DFT results

LaYCo [Immm, #71], under 2 GPa
functional: r2SCAN
longest Co bond length in the first coordination shell: 2.810 angstrom
volume change: -4.375 %

BaSr2O3 [P-3m1]
functional: PBEsol
calculated band-gap energy: 2.65 eV

Na2CdS2 [P3m1]
functional: PBEsol
bulk modulus B: 34 GPa

Sn2Pb3GeTe6 [P1]
functional: HSE06
remark: doubtful
directional harmonic mean hole mass ⟨1/m_h*⟩⁻¹: 0.167 mₑ

TiCoMo [Imma]
functional: PET-OMat-S (machine-learned potential)
lowest ω_opt(Γ) (< 0 if imaginary): 74.55 1/cm

PtCuAl₂ [P6̄m2, #187]
functional: LDA
atomic volume: 13.9 Å³ per atom

KN₃ (potassium azide) [R3̄m, #166]
functional: LDA
atomic volume: 18.1 Å³ per atom
expt.: KN3 (I4/mcm): volume = 16.62 Å³/atom (diffraction)

Zn5Se3STe [Cm]
functional: PBEsol
polycrystalline P-wave velocity: 4.388 km/s
v_t (polycrystal): 2.329 km/s
Debye temperature (elastic): 273.7 K

Mg₂BN₂Cl [C2/c, #15]
functional: SCAN+rVV10
calculated band-gap energy: 4.03 eV

Al2PSb [R3m]
functional: r2SCAN
remark: without LO-TO splitting
maximum zone-center phonon frequency (no LO-TO splitting): 436 1/cm

KGaGeS₄ [I4̄, #82]
functional: MACE-MPA-0 (machine-learned potential)
elastic tensor component C44: 12.91 GPa
Hill-averaged Poisson ratio: 0.252
polycrystalline P-wave velocity: 3.858 km/s
v_t (polycrystal): 2.221 km/s
Debye temperature (elastic): 245.5 K

pyroxene-type BiGaO₃, biaxially strained by +0.75% in the (010) plane
functional: PBEsol
remark: without LO-TO splitting
maximum zone-center phonon frequency (no LO-TO splitting): 701 1/cm

TaSnSe2 [P-6m2], -1.5% uniaxial strain along [1-100]
functional: HSE06
density of states N(E) averaged over approximately E_F ± 0.2 eV: 0.302 states/eV per atom
Fermi velocity averaged over the Fermi surface: 5.734 10⁵ m/s
strain energy per atom: 2.395 meV per atom
uniaxial tensile stress (negative in compression): -2.200 GPa

TeAsCl [P6₃mc, #186], -1.2% axial strain in the [11̄00] direction
functional: HSE06+D3
calculated band-gap energy: 1.86 eV

Mg₆SnO₈ [Fm3̄m, #225]
functional: PBEsol
atomic volume: 10.4 Å³ per atom

Zn₂InGa₃O₈ [R3̄m, #166]
functional: PBEsol
lowest ω_opt(Γ) (< 0 if imaginary): 100.8 1/cm
mean electronic dielectric constant ε_∞: 4.417
zero-frequency electronic refractive index (directional average): 2.102
double refraction (n_e − n_o): 0.035

In₅GaAs₂P₂Sb₂ [C2, #5]
functional: HSE06
directional harmonic mean hole mass ⟨1/m_h*⟩⁻¹: 0.096 mₑ
In₅GaP₄Sb₂–In₅GaAs₄Sb₂ mixing energy (C222 endmembers as reference): 0.347 meV per atom

CuAgCoBr₄ [I4̄, #82], under uniaxial strain of +3% in the [110] direction, other dimensions fixed
functional: CHGNet 0.3.0 (machine-learned potential)
remark: without LO-TO splitting
maximum zone-center phonon frequency (no LO-TO splitting): 162 1/cm

TaRh₃ [P6₃/mmc, #194]
functional: LAK
atomic volume: 15.1 Å³ per atom
expt.: TaRh3 (Pm-3m): volume = 14.38 Å³/atom (diffraction)

Mg₅ZnTe₆ [P3̄1m, #162], -1% axial strain in the [0001] direction
functional: r2SCAN
remark: without LO-TO splitting
maximum zone-center phonon frequency (no LO-TO splitting): 296 1/cm

ordered Ge₀.₂₅Si₀.₇₅ [I4̄2d, #122], +1.5% axial strain in the [100] direction
functional: LC-ωPBE
calculated minimum direct band gap: 5.188 eV
strain energy per atom: 2.080 meV per atom
uniaxial tensile stress (negative in compression): 2.243 GPa

Sb₂OSe₂ [Cmc2₁, #36]
functional: PBEsol
m_e*: 0.26 mₑ

Fe7Ga [Fm-3m]
functional: r2SCAN
remark: without LO-TO splitting
maximum zone-center phonon frequency (no LO-TO splitting): 316 1/cm

Sr₃Sc₂O₆ [I4/mmm, #139], biaxially strained by +2.4% in the (001) plane
functional: r2SCAN
atomic volume: 15.5 Å³ per atom